Computed values

formula & symmetry & method & volume [Å³ per atom] & measured \\
\hline
FePtNi3 & Imm2 & PET-OMat-S (machine-learned potential) & 12.1 & - \\
CrS & P63/mmc & PBEsol & 13.3 & volume = 14.81 Å³/atom (diffraction) \\